Task: estimate the SCAN result for Hf1 S2 Te2 V1 (#187) (with the lattice vectors of HfMoS2Te2).
Answer: calculated band gap 0.00 eV

Q: What does DFT-r2SCAN give for B1 Cu2 In1 Se1 Te3 (#1)?
A: The calculated band gap is 0.86 eV.

Q: What does DFT-PBEsol give for Au1 Pb1 Sb1 (#216)?
A: The calculated band gap is 0.00 eV.

Q: What does DFT-HSE06 give for V2SiO5 (I41/amd) (-3% uniaxial strain along [001])?
A: The calculated band gap is 2.27 eV.

Task: estimate the DFT-r2SCAN result for Al2 Ga1 N3 (#164) (uniaxial [11-20] strain of +2%).
Answer: calculated band gap 3.26 eV
When Al2 Ga1 N3 (alloy, P63mc) is measured, the band gap is 4.87 eV (film, optical transmittance and reflectance).

Task: estimate the HISS result for Ag4 V3 (#191) (with the lattice vectors of V3Pd4).
Answer: calculated band gap 0.00 eV

Q: What does DFT-HSE06 give for Au2 Cs1 Rb1 Se4 Te2 (#5) ([100] axis strained by +1%, remaining dimensions unchanged)?
A: The calculated band gap is 1.74 eV.

Task: estimate the DFT-HSE06 result for K3 La3 S3 Se1 Te2 (#8).
Answer: calculated band gap 2.67 eV

Task: estimate the r²SCAN+SOC result for Fe2 Nb9 Ru1 (#12) (+1% biaxial strain parallel to (001)).
Answer: calculated band gap 0.00 eV

Q: What does DFT-HSE06 give for Ca6 O8 Sn1 (#225)?
A: The calculated band gap is 4.90 eV.

Q: What does HISS give for As1 Mo2 P1 (#44)?
A: The calculated band gap is 0.00 eV.

Q: What does DFT-r2SCAN give for Mo1 S2 Se6 Ti2 W1 (#25) (+2% (010) biaxial strain, out-of-plane dimension fixed)?
A: The calculated band gap is 0.00 eV.